Computed values

Task: estimate the PET-OMat-S (machine-learned potential) result for SrAgLiGe2 in I-4m2, No. 119 (on the lattice of SrAgCuGe2) (remark: without LO-TO splitting).
Answer: highest zone-center phonon frequency 347 cm-1

Q: What does PET-OMat-S (machine-learned potential) give for Ta3Mo3Sb2 in R32, No. 155 (remark: without LO-TO splitting)?
A: The highest zone-center phonon frequency is 241 cm-1.

Q: What does DFT-PBEsol give for PdTeO4 in C2/c (remark: without LO-TO splitting)?
A: The highest zone-center phonon frequency is 668 cm-1.

Q: What does r2SCAN+D3(BJ) give for HfSnSe2Te2 in P-3m1, No. 164 (remark: without LO-TO splitting)?
A: The highest zone-center phonon frequency is 246 cm-1.

Task: estimate the DFT (r2SCAN) result for HfGe2 in Cmcm (-1.5% biaxial strain in the (010) plane) (remark: without LO-TO splitting).
Answer: highest zone-center phonon frequency 253 cm-1

Task: estimate the DFT-PBEsol result for Ag2HgI4 in P-42m, No. 111 (remark: without LO-TO splitting).
Answer: highest zone-center phonon frequency 125 cm-1

Task: estimate the hybrid DFT (HSE06) result for LaMo2Si2C in P4/mmm, No. 123 (+2.4% uniaxial strain along [110], other dimensions held) (remark: without LO-TO splitting).
Answer: highest zone-center phonon frequency 493 cm-1

Q: What does CHGNet 0.3.0 (machine-learned potential) give for ordered Cd0.2Zn0.8Se0.8Te0.2 in R3m, No. 160 (at 0.5 GPa) (remark: without LO-TO splitting)?
A: The highest zone-center phonon frequency is 192 cm-1.

Q: What does MACE-MPA-0 (machine-learned potential) give for Hf2Ir in P4/mmm, No. 123 (remark: without LO-TO splitting)?
A: The highest zone-center phonon frequency is 144 cm-1.

Task: estimate the DFT-PBEsol result for CoNiGeSi3 in R3m (+1.6% uniaxial strain along [0001]) (remark: without LO-TO splitting).
Answer: highest zone-center phonon frequency 360 cm-1

Task: estimate the DFT-PBEsol result for W4AlGe in I422, No. 97 (remark: without LO-TO splitting).
Answer: highest zone-center phonon frequency 476 cm-1

Q: What does hybrid DFT (HSE06) give for Sc2Co3Ir in R-3m, No. 166 (remark: without LO-TO splitting)?
A: The highest zone-center phonon frequency is 300 cm-1.

Task: estimate the DFT-PBEsol result for Nb2CuCS2 in P3m1, No. 156 (-1.5% biaxial strain in the (11-20) plane, other dimensions held) (remark: without LO-TO splitting).
Answer: highest zone-center phonon frequency 671 cm-1

Q: What does DFT-PBEsol give for ordered ZnS0.4Se0.6 in Imm2, No. 44 (-1.2% uniaxial strain along [010]) (remark: without LO-TO splitting)?
A: The highest zone-center phonon frequency is 329 cm-1.

Q: What does rVV10 give for ordered HgBr1.5I0.5 in Cm, No. 8 (remark: without LO-TO splitting)?
A: The highest zone-center phonon frequency is 209 cm-1.

Q: What does DFT (r2SCAN) give for Ra2YBiO6 in C2/m, No. 12 (remark: doubtful; without LO-TO splitting)?
A: The highest zone-center phonon frequency is 684 cm-1.

Q: What does hybrid DFT (HSE06) give for InMnGaF6 in P312 (remark: without LO-TO splitting)?
A: The highest zone-center phonon frequency is 509 cm-1.

Task: estimate the DFT (r2SCAN) result for Ti2Ni3Al in P4/mmm, No. 123 (on the lattice of Ti2Ru3Al) (remark: without LO-TO splitting).
Answer: highest zone-center phonon frequency 283 cm-1

Task: estimate the DFT (r2SCAN) result for Pb2AlTaO6 in Fm-3m (at 4.5 GPa) (remark: without LO-TO splitting).
Answer: highest zone-center phonon frequency 862 cm-1

Q: What does N12 give for La2AsTe in P4/mmm, No. 123 (remark: without LO-TO splitting)?
A: The highest zone-center phonon frequency is 171 cm-1.

Task: estimate the DFT (r2SCAN) result for NbAs in I41md, No. 109 (-2.4% biaxial strain in the (100) plane) (remark: without LO-TO splitting).
Answer: highest zone-center phonon frequency 276 cm-1
As measured, unstrained NbAs (body-centred tetragonal, non-centrosymmetric (C4v), I41md) has a highest zone-centre phonon of 275 cm⁻¹ (single crystal, 300 K, Raman spectroscopy).

Task: estimate the DFT (r2SCAN) result for ZrRhPtAu in Pmmm (remark: without LO-TO splitting).
Answer: highest zone-center phonon frequency 189 cm-1

Task: estimate the DFT (r2SCAN) result for RbIn4 in I4/mmm, No. 139 (remark: without LO-TO splitting).
Answer: highest zone-center phonon frequency 151 cm-1

Q: What does DFT (r2SCAN) give for ordered Ge0.125Si0.875 in R3, No. 146 (remark: without LO-TO splitting)?
A: The highest zone-center phonon frequency is 448 cm-1.